| Formula | Space group | System | Functional | Remark | Result | expt. |
|---|---|---|---|---|---|---|
| BaMg2Ge2 | No. 69 | - | HSE06 | - | computed band gap 0.00 eV | - |
| Fe5S4 | I4/m | - | PET-OMat-S (machine-learned potential) | - | C44 51.67 GPa; Poisson's ratio (Hill) -0.293; longitudinal sound speed in the polycrystalline material 3.535 km/s; polycrystalline transverse sound velocity 2.769 km/s; θD^el 372.3 K | - |
| Z-phase NbCrN | - | uniaxially strained by +2% along [001] | r²SCAN+SOC | - | mean density of states in a window of roughly ±0.2 eV centred on EF 0.356 states/eV per atom; strain energy per atom 5.901 meV atom⁻¹; uniaxial stress (tension positive) 8.160 GPa | - |
| Cs2PbCl6 | No. 164 | - | r²SCAN | - | average volume per atom 32.4 A^3/atom | Cs2PbCl6 (Fm-3m): volume = 31.38 Å³/atom (diffraction) |
| In2AsN | P4/mmm | at 6 GPa | HSE06 | - | mean density of states in a window of roughly ±0.2 eV centred on EF 0.268 states/eV per atom; mean Fermi speed 6.062 10⁵ m/s | - |
| Y5AlN6 | No. 65 | cell parameters taken from Sc5AlN6 | HSE06 | - | computed minimum direct energy gap 0.585 eV | - |
| InB2AlN4 | I-4 | - | r²SCAN | - | effective mass of electrons 0.74 m_e | - |
| Mg2LaYPd2Si4 | No. 21 | - | r²SCAN | - | average bond length from Y to its 16 closest atoms 3.280 Å | - |
| Ti6CSb2 | No. 189 | - | r²SCAN+SOC | - | formation energy from the elements -0.54 eV per atom | - |
| In3GaAlP5 | No. 160 | - | LDA | - | computed minimum direct energy gap 0.759 eV | - |
| HfZrSe2Te2 | No. 164 | ε_biax = -1% in the (0001) plane | HSE12 | - | mean density of states in a window of roughly ±0.2 eV centred on EF 0.145 states/eV per atom | - |
| ordered In0.25Ga0.75N | No. 215 | uniaxially strained by +1% along [110] | HSE06 | - | computed band gap 2.09 eV | In0.25Ga0.75N (alloy, P63mc): band gap = 2.55 eV (film, 105 nm, 295 K, optical transmission) |
| Ba3LaO4 | No. 12 | - | HSE06 | without LO-TO splitting | highest phonon wavenumber at q = 0 (without LO–TO splitting) 364 cm-1 | - |
| Na2PbHgCl6 | No. 146 | - | r²SCAN | - | effective mass of electrons 1.00 m_e | - |
| NiPtTe10 | No. 12 | - | r²SCAN | - | average volume per atom 29.5 A^3/atom | - |
| Ru2TiMoSi4 | No. 6 | - | PBEsol | - | formation energy from the elements -0.51 eV per atom | - |